First-principles data

1. HgSnS in P21/m: HSE06 with spin-orbit coupling calculated band gap 0.00 eV
2. La2MoO6 in P-3: HSE06 calculated band gap 3.42 eV; vs experiment: La2MoO6 (I-42m): band gap 3.65 eV (powder, absorption edge from reflection spectrum)
3. chalcopyrite CuInSe2 in I-42d: HSE06 calculated band gap 0.78 eV; vs experiment: band gap 1.04 eV (chalcopyrite, 300 K)
4. ZnHfMoO6 in I41/amd: r2SCAN calculated band gap 3.54 eV
5. LiBiO2 in P4mm: HSE06 calculated band gap 2.30 eV
6. HgCdO2 in C2/m: HSE06 calculated band gap 1.96 eV
7. YScHfSe5 in C2: r2SCAN+rVV10 calculated band gap 0.99 eV
8. Ca3Co3Fe2O12 in Ia-3d: r2SCAN+U calculated band gap 0.94 eV
9. CaZnSnN2 in P21/m: r2SCAN calculated band gap 1.38 eV
10. Li3Cd4VS8 in P-4: r2SCAN calculated band gap 0.96 eV
11. MgGa2GeN4 in Cmc21: r2SCAN calculated band gap 2.49 eV
12. HfTaFe6 in P-6m2: r2SCAN calculated band gap 0.00 eV
13. boron sulfide in I213: HSE06 calculated band gap 2.04 eV; vs experiment: B2S3 (phase not stated): band gap 3.7 eV
14. LiPaUO6 in Pbcn: DD-r2SCANH with spin-orbit coupling calculated band gap 3.40 eV
15. Cu2P2O7 in P-1: r2SCAN+rVV10 calculated band gap 1.53 eV
16. Cu2RuS3 in I4/mmm: r2SCAN+rVV10 calculated band gap 0.00 eV